{"compound": "SbAsV2O8", "space_group": "P2", "method": "r2SCAN", "volume [Å³/atom]": 16.2}
{"compound": "MgSn8", "space_group": "I4/mmm", "method": "PBEsol+D3(BJ)", "volume [Å³/atom]": 24.6}
{"compound": "Ti6Sc2O", "space_group": "P-3m1", "method": "HSE06", "volume [Å³/atom]": 16.9}
{"compound": "Hg3Ga3Te2SeI3", "space_group": "P31m", "method": "HSE06+D3", "volume [Å³/atom]": 32.7}
{"compound": "AgGa3As2Se2", "space_group": "P-4m2", "method": "CAM-B3LYP", "volume [Å³/atom]": 24.1}
{"compound": "Ga2Al4P3Sb3", "space_group": "P-4m2", "method": "PBEsol", "volume [Å³/atom]": 24.3}
{"compound": "GeSi6C", "space_group": "R3m", "system": "at 5 GPa", "method": "HSE06", "volume [Å³/atom]": 17.3}
{"compound": "KInI2", "space_group": "R3m", "method": "SevenNet-l3i5 (machine-learned potential)", "volume [Å³/atom]": 45.7}
{"compound": "Sb2Se2Te", "space_group": "R3m", "system": "+0.5% uniaxial strain along [0001]", "method": "r²SCAN+D3(BJ)", "volume [Å³/atom]": 28.9, "expt.": "unstrained Sb2Se2Te (R3m): volume 28.79 Å³/atom (diffraction)"}
{"compound": "Ti2AgAl3", "space_group": "Cmmm", "system": "+1.5% biaxial strain in the (010) plane", "method": "PBEsol", "volume [Å³/atom]": 16.1}
{"compound": "Hf3Al2B4", "space_group": "R32", "system": "+0.8% uniaxial strain along [1-100]", "method": "PET-OMAD-S (machine-learned potential)", "volume [Å³/atom]": 12.3}
{"compound": "HfAg5", "space_group": "P4/mmm", "method": "r²SCAN+rVV10", "volume [Å³/atom]": 17.6}
{"compound": "β-HgS", "space_group": "F-43m", "method": "PBEsol", "volume [Å³/atom]": 25.5, "expt.": "volume 25.05 Å³/atom (diffraction)"}
{"compound": "MgInSc2Ni", "space_group": "Cmcm", "method": "HSE12s", "volume [Å³/atom]": 19.9}
{"compound": "HfMoSi", "space_group": "P-62m", "method": "PET-OMAD-S (machine-learned potential)", "volume [Å³/atom]": 16.1}
{"compound": "CaYS2", "space_group": "P4/mmm", "method": "LAK", "volume [Å³/atom]": 22.3}
{"compound": "ZrRuFePb", "space_group": "F-43m", "method": "AM05", "volume [Å³/atom]": 16.1}
{"compound": "ZrNbP", "space_group": "I4/mmm", "method": "optB88-vdW", "volume [Å³/atom]": 17.4, "expt.": "ZrNbP (Pnma): volume 17.08 Å³/atom (diffraction)"}
{"compound": "Cu3Si", "space_group": "Pmmm", "method": "MACE-MPA-0 (machine-learned potential)", "volume [Å³/atom]": 12.2}
{"compound": "Be6S5O", "space_group": "P31m", "method": "r²SCANh", "volume [Å³/atom]": 12.9}
{"compound": "ordered In0.25Al0.75As0.5Sb0.5", "space_group": "R3m", "system": "at 1.5 GPa", "method": "r2SCAN", "volume [Å³/atom]": 26.9}
{"compound": "LiCuInAlTe4", "space_group": "I-4", "method": "BEEF-vdW", "volume [Å³/atom]": 31.3}
{"compound": "Fr2RbH3", "space_group": "I4/mmm", "system": "-1% biaxial strain in the (100) plane", "method": "PET-MAD-S 1.6 (machine-learned potential)", "volume [Å³/atom]": 31.3}
{"compound": "YTi2Ga4", "space_group": "I4/mmm", "method": "PET-OMAD-S (machine-learned potential)", "volume [Å³/atom]": 17.1, "expt.": "volume 17.65 Å³/atom (diffraction)"}